Calculated properties

As measured, FeGeO3 (C2/c) has a volume of 11.36 Å³/atom (diffraction).
Q: What does r2SCAN+U give for FeGeO3 (P-1)?
A: The volume is 11.5 Å³/atom.

Q: What does r2SCAN+rVV10 give for Ba3MgTe2S3 (P63/mcm, no. 193)?
A: The volume is 29.8 Å³/atom.